First-principles data

At the DFT-PBE level, ordered In0.5Ga0.5Sb in P3m1 shows a lattice parameter along the a axis of 4.531 Å, a lattice parameter c of 7.479 Å, a calculated density of 5.345 g/cm^3, a ⟨d_NN⟩ of 2.744 Å and a d_min(Ga–any atom) of 2.703 Å.

According to PET-OMat-S (machine-learned potential), MnCo4Ni3 in P-4m2 has a Voigt–Reuss–Hill shear modulus of 81.60 GPa, a Young's modulus (Voigt–Reuss–Hill average) of 210.0 GPa, a C11 of 220.1 GPa, a C12 of 131.2 GPa, a C13 of 137.8 GPa and a C33 of 221.8 GPa.

At the DFT-PBEsol level, SnSb2O6 in R3 (R3 configuration, 45% heteroatomic pairs) shows a configurational energy relative to the ordered R3 structure containing 50% unlike pairs of -7.520 meV/atom.

At the MACE-MPA-0 (machine-learned potential) level, β-MnO2 in P42/mnm (+2% uniaxial strain along [001]) shows a volume of 9.9 Å³/atom. As measured, unstrained MnO2 (P42/mnm) has a volume of 9.21 Å³/atom (diffraction).

At the DFT-r2SCAN level, Heusler FeCo2Ge in Fm-3m shows a volume of 11.6 Å³/atom.

According to rigid-ion Morse (force field), Mg2SiO4 in P-3m1 (uniaxially strained by +1% along [0001]) has a strain energy of 0.955 meV/atom and a stress along the uniaxial loading direction (positive for tension) of 2.854 GPa.

According to DFT (LDA), TaReS4 in P-6m2 has an electronic density of states near the Fermi level (within about 0.2 eV) of 0.734 states/eV per atom.

According to r²SCAN+rVV10, a sheet of ordered GeSe0.5Te0.5 (in-plane ε_xx = ε_yy = +6%) has an electron effective mass m* of 0.29 m_e.

At the DFT-r2SCAN level, YScIn2N4 in R-3m (uniaxially strained by -3% along [11-20]) shows a strain energy of 11.25 meV/atom and a stress along the uniaxial loading direction (positive for tension) of -9.680 GPa.

According to DFT-PBE, MnZrO3 in R-3 has a formation energy per atom of -2.57 eV atom⁻¹.

According to WC, NiPdSi in F-43m (with the lattice vectors of PtPdSi) has an electronic density of states near the Fermi level (within about 0.2 eV) of 0.724 states/eV per atom, a Fermi velocity averaged over the Fermi surface of 4.545 10⁵ m/s and a maximum spin magnetic moment on a single atom of 0.000 μ_B.

According to DFT (LDA), ordered Sn0.2Si0.8C in Imm2 (ε_biax = -4.5% in the (001) plane) has a computed smallest valence-to-conduction band gap at the same k-point of 1.085 eV.

At the SevenNet-0 (machine-learned potential) level, ZrTaCSi in R3m shows a volume of 15.1 Å³/atom.

According to r²SCAN+D3(BJ), In2Al5PAs6 in Cm has a computed electronic band gap of 1.64 eV.

At the DFT-PBEsol level, a sheet of HfS2 (in-plane ε_xx = ε_yy = +1.5%) shows a conduction band minimum below the vacuum level of 5.14 eV.

At the DFT-PBEsol level, AuAg9In2 in P4/mmm shows a formation energy per atom of -0.06 eV atom⁻¹.